Calculated properties

Calculations on Bi4Mg4PrLi (P3m1, no. 156) with DFT-r2SCAN yield a mass density of 6.23 g cm⁻³.
Calculations on MgV2Ni3Sb3 (Imm2) with DFT-r2SCAN yield a largest site-resolved magnetic moment of 1.88 Bohr magnetons, a magnetization of 0.00 T, a magnitude of the spin polarisation P at the Fermi energy of 0.0 % and a ferromagnetic stabilization energy relative to the lowest competing magnetic order of -8 meV per magnetic atom.
With r2SCAN+rVV10, we obtain for Sr2O3H3F (P21, no. 4) a mass density of 3.91 g cm⁻³ and a cohesive energy per atom of 4.62 eV/atom.
Calculations on Pd14Mn5 (C2/m, no. 12) with DFT-PBE yield a calculated band gap of 0.0 eV.
Calculations on rock-salt MgSe (Fm-3m, no. 225) with HSE06, on the structure from r2SCAN+rVV10, of the electrons alone, at long wavelengths yield an index of refraction calculated with HSE06 of 2.426 and a Δn (HSE06) of 0.000. Measurements on it find a refractive index of 2.44 (rock salt, at 589 nm).
Calculations on Al2S3 (R-3c, no. 167) with DFT-HSE06 yield a calculated band gap of 3.4 eV. In experiments on Al2S3 (wurtzite), the band gap is 4.1 eV (298 K).
With DFT-r2SCAN, we obtain for PbSiO3 (Pm-3m) a mass density of 9.21 g cm⁻³, a decomposition energy ΔE_d (compound minus competing phases) of 412 meV atom⁻¹ and a cohesive energy per atom of 5.16 eV/atom. In experiments on PbSiO3 (monoclinic, P2/c), the density is 6.49 g/cm³ (293 K).
Calculations on RhYP (P-62m, no. 189) with DFT-PBE yield a calculated band gap of 0.0 eV.
With DFT-r2SCAN, we obtain for CdLaLiAs2 (P3m1, no. 156) a mass density of 5.63 g cm⁻³, a decomposition energy ΔE_d (compound minus competing phases) of -4 meV atom⁻¹ and a cohesive energy per atom of 3.56 eV/atom.
With DFT-r2SCAN, we obtain for La3BN8C3 (P2/m, no. 10) an atomic volume of 18 Å³/atom.
With DFT-r2SCAN, we obtain for Ti4C3S (P3m1, no. 156) (nonmagnetic calculation) an atomic volume of 11 Å³/atom.
Calculations on AuPt2S2Cl2 (C2/m, no. 12) with r2SCAN+D4 yield a ΔH_f of -0.4 eV/atom.
With r2SCAN+rVV10, we obtain for MnCs2F4 (I4/mmm, no. 139) a calculated minimum direct energy gap of 3.55 eV.
Calculations on CrB (Cmcm, no. 63) (nonmagnetic calculation) with DFT-r2SCAN yield a compression modulus of 320 GPa. In the lab, CrB (Cmcm) shows a bulk modulus of 269 GPa (powder, X-ray diffraction under hydrostatic compression).
With DFT-r2SCAN, we obtain for KCu3PdO6 (R-3m) a mass density of 3.78 g cm⁻³, a decomposition energy ΔE_d (compound minus competing phases) of 16 meV atom⁻¹, a cohesive energy per atom of 3.88 eV/atom and a DOS at E_F of 0.21 per eV per atom.
With DFT-PBE, we obtain for AlNiCe (P-62m, no. 189) a ΔH_f of -0.6 eV/atom.
Calculations on K2BaS2 (P-3m1) with DFT-r2SCAN yield a net spin moment of 0.0 μB per atom.
Calculations on TaLiS3 (Cmcm, no. 63) with DFT-HSE06 yield a calculated minimum direct energy gap of 0.62 eV.
With DFT-PBE, we obtain for rock-salt ScN a mass density of 4.27 g cm⁻³, a decomposition energy ΔE_d (compound minus competing phases) of -238 meV atom⁻¹, a cohesive energy per atom of 6.60 eV/atom and a DOS at E_F of 0.01 per eV per atom. Measurements on it find a density of 4.34 g/cm³ (NaCl type, 298 K) and a cohesive energy of 6.7 eV per atom (rock-salt).
With DFT-r2SCAN, we obtain for YCuP (P63/mmc) a calculated band gap of 0.0 eV.
With DFT-HSE06, we obtain for Cu2O (Pn-3m, no. 224) a calculated band gap of 2.1 eV. When it is measured, the band gap is 2.2 eV (cuprite).
With DFT-r2SCAN, we obtain for V2Ca2O7 (C2/m, no. 12) a compression modulus of 79 GPa.
With DFT-r2SCAN, we obtain for ReGd2O5 (P4/n, no. 85) a net spin moment of 0.0 μB per atom.
Calculations on TaTiLaO6 (P312, no. 149) with DFT-r2SCAN yield a mass density of 6.32 g cm⁻³, a decomposition energy ΔE_d (compound minus competing phases) of 21 meV atom⁻¹ and a cohesive energy per atom of 7.19 eV/atom.